First-principles data

Mg(BF$_4$)$_2$ (space group #12) by r2SCAN+rVV10 -> formation energy from the elements -3.32 eV atom⁻¹
FePO$_4$ (space group #5) by r2SCAN meta-GGA -> crystallographic density D$_x$ 2.26 g/cc, energy relative to competing phases 32 meV/atom, cohesive energy 5.32 eV atom⁻¹ [experiment: FePO4 (α, trigonal, P3121): density = 3.02 g/cm³]
lithium nickel iron oxide LiNi$_2$FeO$_4$ (space group #65) by r2SCAN+U -> largest atomic magnetic moment 4.00 Bohr magnetons, saturation magnetic polarisation J$_s$ 0.80 T, energy of the lowest non-ferromagnetic order relative to the ferromagnetic state -66 meV per magnetic atom
nickel beryllium silicide NiBeSi (space group #62) by r2SCAN meta-GGA -> net magnetization 0.00 μ_B/atom
LaNi$_2$AsN (space group #63) by r2SCAN meta-GGA -> modulus of rigidity 79 GPa, modulus of elasticity 200 GPa
hafnium tantalum selenide HfTaSe (space group #129) by PET-MAD, harmonic (on a structure that the potential relaxed and DFT didn't) -> lowest Γ-point optical phonon frequency from a machine-learned potential (negative if imaginary) 48 cm^-1, maximum phonon frequency at Γ from a machine-learned interatomic potential (no NAC) 185 cm^-1, lowest phonon frequency at cell-doubling wavevectors from a machine-learning potential (negative if imaginary) 12 cm^-1, most negative phonon frequency (MLIP, 0 if no imaginary modes) 0 cm^-1, MLIP maximum phonon frequency 189 cm^-1, mean phonon frequency ⟨ω⟩ (MLIP) 122 cm^-1
cesium iron molybdenum oxide CsFeMo2O8 (space group P-3m1, trigonal) by r2SCAN meta-GGA -> net magnetization 0.00 μ_B/atom
BaCdSi (space group P63/mmc) by r2SCAN meta-GGA -> crystallographic density D$_x$ 5.15 g/cc, energy relative to competing phases -19 meV/atom, cohesive energy 3.03 eV atom⁻¹, total DOS at the Fermi energy 0.12 per eV per atom
barium lanthanum titanium oxide Ba$_2$LaTi$_2$O$_7$ (space group #139) by r2SCAN meta-GGA -> formation energy from the elements -3.39 eV atom⁻¹
barium strontium copper oxide Ba$_3$SrCuO$_5$ (space group #63) by r2SCAN meta-GGA -> largest atomic magnetic moment 0.48 Bohr magnetons, saturation magnetic polarisation J$_s$ 0.00 T, energy of the lowest non-ferromagnetic order relative to the ferromagnetic state -78 meV per magnetic atom
Na2Se (space group P63/mmc) by HSE06+D3 -> atomic volume 24.4 Å3/atom [experiment: Na2Se (Fm-3m): volume = 26.31 Å³/atom (diffraction)]
Ruddlesden–Popper SrNd$_2$Al$_2$O$_7$ by r2SCAN meta-GGA -> formation energy from the elements -3.51 eV atom⁻¹